Co8Fe5Mn3 (space group Pm-3m, No. 221) by DFT (r2SCAN) → E_f -0.22 eV/atom
Bi2O5Ti (space group I4mm, No. 107) by rev-vdW-DF2 → E_f -1.91 eV/atom
AlCoK2O4 (space group C2, No. 5) by r2SCAN+U → atomic volume 14.7 Å3/atom
B4HoV (space group P6/mmm, No. 191) by DFT-PBE → shear elastic modulus 213.8 GPa, Young's modulus E 483 GPa
monochlorosilane (space group Cmc21, No. 36) by r2SCAN+rVV10 → atomic volume 15.6 Å3/atom
PRbZn (space group P63/mmc, No. 194) by LAK → mass density 3.77 g/cm³, energy above the convex hull of competing phases -106 meV/atom
AuCuIn2Se4 (space group P-42m, No. 111) by r2SCAN+rVV10 → atomic volume 25.9 Å3/atom
lithium ferrite (space group R3m, No. 160), transition: Curie by r2SCAN+U fit to orders, Monte Carlo → Curie point from a fit to magnetic orderings 624 K [experiment: Li0.5Fe2.5O4 (alloy, P4332): Curie temperature 670 °C]
potassium tetrabromoplatinate(II) (space group P4/mmm, No. 123) by DFT (r2SCAN) → atomic volume 34.0 Å3/atom
RuSiY (space group P4/nmm, No. 129) by DFT (r2SCAN) → E_f -0.89 eV/atom
cobalt metasilicate (space group C2/c, No. 15) by r2SCAN+U → magnetization M 0.00 μB per atom
ordered Rb0.5K0.5I (space group R-3m, No. 166) by r2SCAN+rVV10 → atomic volume 45.8 Å3/atom
K2P2Rb2Zn (space group R-3m, No. 166) by LAK → E_f -0.54 eV/atom
B2Fe3Ta (space group P6/mmm, No. 191) by DFT (r2SCAN) → magnetization M 0.00 μB per atom
Ag3Cl8Ni (space group R-3, No. 148) by r2SCAN+U → atomic volume 23.7 Å3/atom
CaN2Ti (space group R-3m, No. 166) by DFT-PBE → E_f -1.35 eV/atom
Ba3P14 (space group R32) by r2SCAN+rVV10 → atomic volume 26.2 Å3/atom [experiment: Ba3P14 (P21/c): volume 24.94 Å³/atom (diffraction)]
Cs2Ca2BrCl5 (space group I422) by r2SCAN+rVV10 → magnetization M 0.00 μB per atom
Bi2Nb (space group I4/mcm, No. 140) by DFT (r2SCAN) → magnetization M 0.00 μB per atom
N2Se2U3 (space group R-3m, No. 166) by DFT-PBE → mass density 11.16 g/cm³, energy above the convex hull of competing phases 8 meV/atom, cohesive energy (E_coh) 6.27 eV/atom, total DOS at the Fermi energy 1.61 per eV per atom
ordered Mg0.8Cd0.2S (space group I4/m, No. 87) by HSEsol → calculated smallest direct gap 3.25 eV, mass density 3.46 g/cm³, energy above the convex hull of competing phases 32 meV/atom
AgCs2F6 (space group I4/mmm, No. 139) by DFT (r2SCAN) → weight fraction released as F2 in the first step 3.9 %
Ag4KO10Y5 (space group P-3m1, No. 164) by hybrid DFT (HSE06) → calculated smallest direct gap 4.43 eV
Ba2C6FeN6 (space group P-3, No. 147), compare: mixture by LDA against the same mixture → LDA energy relative to the mixture of competing phases 167 meV/atom
Cr2LuO8Y (space group I-4m2, No. 119) by r2SCAN+U → calculated smallest direct gap 0.28 eV
B4FeSc (space group Cmmm, No. 65), spin-unpolarized by DFT-PBE → incompressibility 233 GPa
B4Re5V3 (space group P1, No. 1) by DFT (r2SCAN) → E_f -0.52 eV/atom
α-strontium manganite (space group P63/mmc, No. 194), double counting: following, kelvin: 600 by PBEsol+DMFT at 600 K → proportion of states on the magnetic ions at the poorer edge of the DMFT band gap, defined as 0 if the gap is absent or set by a broad band 61 %
K2NiF4-type calcium orthogermanate by r2SCAN+rVV10 → E_f -2.78 eV/atom
AgCl6Cs2Mn (space group Fm-3m, No. 225) by r2SCAN+rVV10 → mass density 4.08 g/cm³, cohesive energy (E_coh) 3.36 eV/atom, total DOS at the Fermi energy 0.129 per eV per atom
tungsten diboride (space group Imma, No. 74) by DFT-PBE → atomic volume 8.9 Å3/atom [experiment: WB2 (P6/mmm): volume 8.03 Å³/atom (diffraction)]
IrLi3 (space group Fm-3m, No. 225) by DFT (r2SCAN) → E_f 0.07 eV/atom